Calculated properties

At the the Bethe-Salpeter equation (on r2SCAN's bands) level, BrCl (bromine monochloride) (#152) shows a lowest singlet exciton binding energy from the Bethe–Salpeter equation of 0.873 eV, an energy separation from S1 to the first bright excitonic state of 0.000 meV, a total oscillator strength of the first bright excitonic transition of 1.86 per nm³, an oscillator strength f of the lowest-energy bright exciton, maximized over light polarization of 5.6 per nm³ and a singlet–triplet energy gap ΔEST of 440.8 meV.

At the phonons alone in r2SCAN, at 300 K level, PdPtSn2 (#164) shows a r2SCAN electron mean free path at 300 K of 12.0 nm.

At the r2SCAN meta-GGA level, ThB2 (thorium diboride) (#191) shows a net magnetic moment μ of 0.00 μ_B/atom.

At the r2SCAN+rVV10 level, Li4Y3S5 (#166) shows a net magnetic moment μ of 0.00 μ_B/atom.

At the HSE06 hybrid DFT level, Ca2PdTiO6 (C2/m) shows a calculated smallest valence-to-conduction band separation at the same k-point of 2.92 eV.

At the r2SCAN+D3 level, Sr2CdBr2Cl4 (#5) shows a mean atomic volume of 29.5 Å³ per atom.

At the r2SCAN meta-GGA level, Sc2Ir (#62) shows a mean atomic volume of 19.9 Å³ per atom.

According to DFT (PBE), Cs2GeI4 (#63) has an electron effective mass in the lightest direction of 0.07 m₀, a DOS effective mass of electrons mde of 1.05 m₀, a CB to CB+1 separation ΔE at the CBM k-point of 0.29 eV, a smallest vertical gap to the next band up among states near the conduction band edge of 0.16 eV, a minimum eigenvalue of the hole effective-mass tensor of 0.16 m₀ and a density of states effective mass of holes mdh of 2.00 m₀.

According to r2SCAN meta-GGA, Na2BiSbS4 (Ccc2) has an E_form of -0.84 eV/atom.

According to r2SCAN, with polar phonons by Feynman's polaron, ilmenite-type sodium bismuthate has an electron large-polaron effective mass of 0.514 m₀.

According to G₀W₀@r2SCAN (with r2SCAN's spin-orbit coupling added), Ge2SeBr2 (#31) has a calculated direct QP gap (G₀W₀+SOC) of 2.08 eV and a calculated ΔEg (direct minus fundamental, SOC-corrected G0W0) of 0.43 eV.

At the strained cells' stresses (r2SCAN+rVV10) level, alpha-palladium(II) chloride shows an AMSET input longitudinal modulus of 37 GPa.

According to r2SCAN+rVV10 with independent particles and HSE06's gap, BaSn2S5 (#56) has a high-frequency dielectric constant ε∞ in the independent-particle approximation of 6.30, a spread in the absorption edge across light polarizations of 0.19 eV, a theoretical maximum solar cell efficiency for a film 500 nm thick of 8.1 % and an optical absorption coefficient α at 589 nm of 0.00 per μm.

At the DFT (PBEsol) level, K2BaGa9 (#119) shows a mean atomic volume of 23.5 Å³ per atom.

According to r2SCAN+rVV10, ordered Hg0.5Cd0.5Se (#115) has a calculated smallest valence-to-conduction band separation at the same k-point of 0.14 eV.

At the r2SCAN+rVV10 level, LiCrS2 (#164) shows a net magnetic moment μ of 0.00 μ_B/atom.

At the r2SCAN+rVV10 level, LiAgBr2 (#26) shows an E_form of -1.04 eV/atom.

At the a calculation of effective masses (r2SCAN on HSE06+D3's structure, without spin-orbit coupling) level, CuScSe2 (#156) shows an average hole effective mass of 0.55 m₀, a DOS effective mass of electrons mde of 2.07 m₀, an electron effective mass in the lightest direction of 0.72 m₀, a m*e along the heaviest axis of 0.89 m₀, a CB to CB+1 separation ΔE at the CBM k-point of 1.53 eV and a density of states effective mass of holes mdh of 0.95 m₀.

At the r2SCAN meta-GGA level, ZrRuSi (#189) shows an integrated solar absorptance A_sol of an optically flat surface of 45 %, a −ε1/ε2 at 532 nm of 0.00, a spectral reflectance at 532 nm of 53 %, a light transmittance τv of a layer of thickness 10 nm under daylight illumination of 17 % and a polarization-dependent reflectance difference (532 nm) of 4 points.

At the r2SCAN+rVV10, averaged at 300 K level, BaMg2Sb2 (#164) shows an average hole effective mass of 0.48 m₀.

At the an independent-particle absorption spectrum (PBE, shifted to HSE06's gap) level, Li2Sr2As2Te (#166) (gap: HSE06, wavelength: 589, thickness: 500) (remark: on HSE06's gap) shows an optical absorption coefficient α at 589 nm of 5.34 per μm and a theoretical maximum solar cell efficiency for a film 500 nm thick of 22.9 %.

At the r2SCAN+rVV10 level, LiPbInSe3 (#63) shows a lowest optical phonon frequency of -17 cm-1 and a maximum phonon frequency ω_max at Γ (with NAC) of 384 cm-1.

At the r2SCAN+rVV10 level, CrB-type zirconium monosilicide shows a mean atomic volume of 17.5 Å³ per atom. Experiment gives it a volume of 17.49 Å³/atom (diffraction).

According to r2SCAN+rVV10, SrHg3 (#194) has an ωp (maximum over directions) of 5.50 eV and a ħω_p,max − ħω_p,min of 0.47 eV.

At the r2SCAN meta-GGA level, MnBe (#221) shows an E_form of -0.14 eV/atom.

According to r2SCAN+rVV10, Ag2CdTeI2 (#44) has an E_form of -0.32 eV/atom.

According to r2SCAN meta-GGA, TiFe (#221) has a net magnetic moment μ of 0.00 μ_B/atom.

At the r2SCAN+rVV10 level, phenakite-type LiAlGeO4 shows a static εr of 5.6.

At the r2SCAN meta-GGA level, Sc2Re3Al (#194) shows a crystal density of 10.97 g/cm^3, an energy above the lowest-energy combination of other phases of -5 meV per atom, a cohesive energy (E_coh) of 6.15 eV/atom and a N(EF) of 0.62 per eV per atom.

According to a switching path (energies and Berry phases in r2SCAN+rVV10), K5NaO2Cl2 (#38) has a theoretical polarization switching field of 35.6 MV/cm.

At the r2SCAN+rVV10 level, KW3O9 (P6/mmm) shows a crystal density of 6.83 g/cm^3, an energy above the lowest-energy combination of other phases of 6 meV per atom, a cohesive energy (E_coh) of 6.36 eV/atom and a N(EF) of 0.10 per eV per atom.

At the r2SCAN meta-GGA level, YAgSn2 (#123) shows a crystal density of 7.68 g/cm^3, an energy above the lowest-energy combination of other phases of 65 meV per atom, a cohesive energy (E_coh) of 3.81 eV/atom and a N(EF) of 0.41 per eV per atom.